DFT results

Task: estimate the GGA-PBE result for Mg$_{2}$TiGeO$_{6}$ (R3, No. 146) (in the unit cell of Mg$_{2}$SnGeO$_{6}$).
Answer: calculated smallest direct gap 3.055 eV

Q: What does HSE give for Ge$_{4}$S$_{7}$Se (P3m1, No. 156) (+1% biaxial strain parallel to (0001)) (remark: doubtful: the step to a band edge, which was taken from another method's bands, may not hold here)?
A: The calculated smallest direct gap is 1.351 eV.

Q: What does DFT-LDA give for BiSbTe$_{3}$ (R3m, No. 160) (-1.5% biaxial strain parallel to (0001)) (remark: doubtful: the gap is so narrow that the bands may be crossed or inverted)?
A: The calculated smallest direct gap is 0.099 eV.

Q: What does GW (G0W0 from PBE) give for Li$_{2}$O (Fm$\bar{3}$m, No. 225) (under biaxial strain of +1.6% in the (111) plane, other dimensions fixed)?
A: The calculated smallest direct gap is 7.533 eV.

Q: What does GW (G0W0 from PBE) give for Na$_{2}$HCl (R$\bar{3}$m, No. 166) (+3% biaxial strain parallel to (0001))?
A: The calculated smallest direct gap is 6.438 eV.

Task: estimate the HSE06@PBE result for WMoO$_{6}$ (P2$_{1}$/m, No. 11) (uniaxial strain ∥ [001]: -3%).
Answer: calculated smallest direct gap 3.601 eV

Q: What does HSE06@PBE give for Ta3SbN4O4 (Cm)?
A: The calculated smallest direct gap is 3.733 eV.

Task: estimate the RPBE result for SiO$_{2}$ (Pccn, No. 56) (+1.6% biaxial strain parallel to (100)).
Answer: calculated smallest direct gap 5.723 eV
Measurements on unstrained SiO2 (P42/mnm) find an optical gap of 8.75 eV (single crystal, 290 K, optical absorption threshold).

Task: estimate the r²SCAN result for InNbO4 (Cmmm) (on the lattice of BiNbO4).
Answer: calculated smallest direct gap 2.057 eV

Task: estimate the PBE+D3(BJ) result for Sb$_{2}$Se$_{3}$ (Pnma, No. 62) (ε = +3% along [010], all other strain components zero).
Answer: calculated smallest direct gap 0.758 eV
Measurements on unstrained Sb2Se3 (orthorhombic, Pnma) find a smallest direct gap of 1.17 eV (298 K).

Q: What does HSE give for a sheet of Ga2TeSe (-0.5% biaxial strain in its plane)?
A: The calculated smallest direct gap is 1.991 eV.

Task: estimate the GGA-PBE result for HfSiO$_{4}$ (I4$_{1}$md, No. 109).
Answer: calculated smallest direct gap 3.369 eV

Task: estimate the RPBE+D3 result for AlP (P6$_{3}$mc, No. 186) (in the unit cell of AlAs).
Answer: calculated smallest direct gap 2.131 eV
In experiments on unstrained AlP (zincblende, F-43m), the smallest direct gap is 3.62 eV (298 K).

Task: estimate the PBE+D3(BJ) result for GaAlN$_{2}$ (P3m1, No. 156).
Answer: calculated smallest direct gap 2.881 eV

Task: estimate the rev-vdW-DF2 result for Al$_{5}$BN$_{6}$ (P3m1, No. 156).
Answer: calculated smallest direct gap 4.226 eV

Task: estimate the r²SCAN result for HgCdTe$_{2}$ (R3m, No. 160) (in the unit cell of HgZnTe$_{2}$).
Answer: calculated smallest direct gap 0.417 eV

Q: What does GW (G0W0 from PBE) give for InGaAl₂O₆ (R3) (pressurized to 7.5 GPa)?
A: The calculated smallest direct gap is 5.736 eV.

Q: What does PBE+D3(BJ) give for Cd2SeTe (R3m)?
A: The calculated smallest direct gap is 0.196 eV.

Task: estimate the PBE0@PBE result for CsO$_{3}$Cl (R3m, No. 160) (under biaxial strain of +1.5% in the (11$\bar{2}$0) plane, other dimensions fixed).
Answer: calculated smallest direct gap 7.877 eV

Task: estimate the r2SCANh result for KY$_{2}$CuS$_{4}$ (Cmcm, No. 63).
Answer: calculated smallest direct gap 1.904 eV

Task: estimate the HSE06@PBE result for Ba4PdO6 (R-3c) (+1.6% biaxial strain in the (10-10) plane).
Answer: calculated smallest direct gap 2.883 eV

Q: What does r²SCAN give for rutile GeO$_{2}$ (+1.6% biaxial strain parallel to (001))?
A: The calculated smallest direct gap is 2.509 eV.
As measured, unstrained GeO2 (rutile, P42/mnm) has a band gap of 4.68 eV.

Task: estimate the HSE06@PBE result for SiGe5N8 (Pm).
Answer: calculated smallest direct gap 4.042 eV

Task: estimate the GW (G0W0 from PBE) result for Cd$_{2}$SiO$_{4}$ (I4/mmm, No. 139).
Answer: calculated smallest direct gap 2.931 eV